compound; space group; case; theory; remark; result; experiment
cubic SZn; -; -; rev-vdW-DF2; -; effective mass of electrons 0.16 m_e; electron mass = 0.3 m_e (zincblende, 298 K)
Be5Co; No. 216; -; DFT (PBEsol); without LO-TO splitting; highest Γ-point phonon frequency 994 1/cm; -
NScTi2; No. 194; -; PET-OMat-S (machine-learned potential); -; "single-crystal elastic constant C44 28.73 GPa; ν_VRH 0.299; polycrystalline longitudinal elastic wave velocity v_l 6.418 km s⁻¹; transverse wave speed c_T in a polycrystalline solid 3.434 km s⁻¹; Θ_D (elastic) 460.4 K"; -
fcc Ir; No. 225; -; DFT (r2SCAN); doubtful; EPC constant λ 0.429; electron–phonon coupling constant = 0.35 (fcc)
PbSb2O6; P-31m; at 3 GPa; PET-OMat-S (machine-learned potential); -; "mean phonon thermal conductivity κ_ph at a temperature of 300 K 6.030 W/m·K; κ_L (⊥ c, 300 K) 7.417 W/m·K; lattice thermal conductivity κ_L along c at room temperature 3.256 W/m·K; isotropic average of the lattice thermal conductivity tensor at room temperature in the absence of isotopic disorder 6.058 W/m·K"; -
half-Heusler NiSbSc; No. 216; -; DFT (LDA); doubtful: the gap is so narrow that the bands may be inverted; effective mass of electrons 0.80 m_e; -
In2PAs; R-3m; -; DFT (PBEsol); -; "near-Fermi-level density of states (DOS, window half-width ≈ 0.2 eV) 0.530 states/eV per atom; ⟨v_F⟩ 7.139 10⁵ m/s; G_Hill 32.28 GPa; isotropic Young's modulus in the Voigt–Reuss–Hill (VRH) scheme 85.06 GPa; single-crystal elastic constant C11 119.4 GPa; single-crystal elastic constant C12 51.48 GPa"; -
CrB-type BNi; -; at 12 GPa; DFT (r2SCAN); -; "EPC constant λ 0.217; electron mean free path λ (300 K) 13.67 nm"; -
B6HfLu2; No. 166; -; PET-OMAD-S (machine-learned potential); -; formation energy per atom -0.76 eV/atom; -
TaW; No. 129; 4/4 SL; DFT (r2SCAN); -; V/N 16.9 Å3/atom; -
GaBPSb; P3m1; -; DFT (PBEsol); -; "single-crystal elastic constant C13 27.06 GPa; single-crystal elastic constant C33 236.8 GPa; single-crystal elastic constant C44 47.70 GPa; ν_VRH 0.213; hardness (Vickers, empirical estimate) 9.892 GPa; polycrystalline longitudinal elastic wave velocity v_l 5.925 km s⁻¹"; -
hcp Hf; No. 194; -; rSCAN; -; "near-Fermi-level density of states (DOS, window half-width ≈ 0.2 eV) 0.649 states/eV per atom; ⟨v_F⟩ 4.652 10⁵ m/s"; -
AgSbZn; No. 216; -; DFT (PBEsol); -; V/N 21.3 Å3/atom; -
CaF2; Fm-3m; +1% uniaxial strain along [001]; DFT (PBEsol); -; V/N 13.4 Å3/atom; unstrained CaF2 (Fm-3m): volume = 13.59 Å³/atom (298 K, diffraction)
P2Pd2Sr; No. 139; -; DFT (PBEsol); -; V/N 17.2 Å3/atom; volume = 17.48 Å³/atom (diffraction)
SrIn2; P63/mmc; -; DFT (PBEsol); -; "near-Fermi-level density of states (DOS, window half-width ≈ 0.2 eV) 0.148 states/eV per atom; intraband plasma frequency ω_p (isotropic average) 2.131 eV; intraband plasma frequency ω_p (E ∥ ab) 2.396 eV; intraband plasma energy for polarisation parallel to the c axis 1.463 eV; mean ρ_0 × λ over crystal directions 69.36 10⁻¹⁶ Ω m²; resistivity–mean free path product in the basal plane 56.27 10⁻¹⁶ Ω m²"; -